{"compound": "ZrLiSi", "space_group": "P-6m2", "method": "HISS", "theoretical electronic band gap [eV]": 0.0}
{"compound": "Ba2Mg2As2O", "space_group": "P6_3/mmc", "system": "at the lattice parameters of Ba2Mg2Sb2O", "method": "N12-SX", "theoretical electronic band gap [eV]": 1.5}
{"compound": "SrMgCuZn", "space_group": "R3m", "method": "AM05", "theoretical electronic band gap [eV]": 0.0}
{"compound": "MnNi7", "space_group": "Fm-3m", "method": "DFT (r2SCAN)", "theoretical electronic band gap [eV]": 0.0}
{"compound": "NiIn2SnBi", "space_group": "P3m1", "method": "hybrid DFT (HSE06)", "theoretical electronic band gap [eV]": 0.0}
{"compound": "Ba4LaNd3N4", "space_group": "I4mm", "method": "DFT (PBEsol)", "theoretical electronic band gap [eV]": 0.0}
{"compound": "BaGaBO3F2", "space_group": "P6_3/m", "method": "r2SCAN-L", "theoretical electronic band gap [eV]": 5.5}
{"compound": "Ca2Rh2Mg", "space_group": "Immm", "method": "DFT (r2SCAN)", "theoretical electronic band gap [eV]": 0.0}
{"compound": "BSe (boron monoselenide)", "space_group": "P-3m1", "method": "evGW0@r2SCAN", "theoretical electronic band gap [eV]": 3.1}
{"compound": "WMoPt2", "space_group": "P4/mmm", "system": "on the lattice of WMoRh2", "method": "HSE03", "theoretical electronic band gap [eV]": 0.0}
{"compound": "Sc2InAlN4", "space_group": "R3m", "method": "evGW0@r2SCAN", "theoretical electronic band gap [eV]": 2.2}
{"compound": "BiSb3Te6", "space_group": "R3m", "method": "DFT (LDA)", "theoretical electronic band gap [eV]": 0.2, "measured": "BiSb3Te6 (alloy, R-3m): band gap 0.17 eV (FTIR absorption edge)"}
{"compound": "PdSbAs", "space_group": "Pmn21", "system": "+0.8% biaxial strain in the (001) plane", "method": "DFT (r2SCAN)", "theoretical electronic band gap [eV]": 0.0}
{"compound": "B2PAs", "space_group": "I-42d", "system": "+1.6% biaxial (100) strain at constant perpendicular cell length", "method": "AM05", "theoretical electronic band gap [eV]": 1.0}
{"compound": "SrCuGe", "space_group": "I4_1md", "method": "hybrid DFT (HSE06)", "theoretical electronic band gap [eV]": 0.0}
{"compound": "Al2Te3 (dialuminum tritelluride)", "space_group": "Imm2", "method": "hybrid DFT (HSE06)", "theoretical electronic band gap [eV]": 1.8, "measured": "Al2Te3 (phase not stated): band gap 2.5 eV"}
{"compound": "KLuS2 (potassium lutetium sulfide)", "space_group": "P-3m1", "method": "DFT (r2SCAN)", "theoretical electronic band gap [eV]": 2.8, "measured": "KLuS2 (R-3m): optical gap 4.03 eV (at room temperature, by photoluminescence excitation, on Eu-doped single-crystalline platelets)"}
{"compound": "BaMg2O3", "space_group": "Immm", "method": "GW (G₀W₀@r2SCAN)", "theoretical electronic band gap [eV]": 5.1}
{"compound": "Sn3S2Se4", "space_group": "P3m1", "system": "+1% uniaxial strain along [0001]", "method": "DD-RSH-CAM", "theoretical electronic band gap [eV]": 1.5}
{"compound": "MgGa2HfO6", "space_group": "R3", "method": "DFT (PBEsol)", "theoretical electronic band gap [eV]": 3.6}
{"compound": "pyrite-type tin(IV) oxide", "system": "uniaxial strain ε = +1% along [111]", "method": "DFT (LDA)", "theoretical electronic band gap [eV]": 0.9, "measured": "unstrained SnO2 (rutile, P42/mnm): band gap 3.6 eV (single crystal)"}
{"compound": "CaRu2Zn2B", "space_group": "P4/mmm", "method": "DFT (PBEsol)", "theoretical electronic band gap [eV]": 0.0}
{"compound": "Tl2HSBr", "space_group": "P2_1/m", "system": "uniaxial strain ε = +2% along [100]", "method": "RS-DDH", "theoretical electronic band gap [eV]": 2.7}
{"compound": "ordered Hg0.25Mg0.75Se0.75Te0.25", "space_group": "P3m1", "method": "B3LYP+SOC", "theoretical electronic band gap [eV]": 1.2}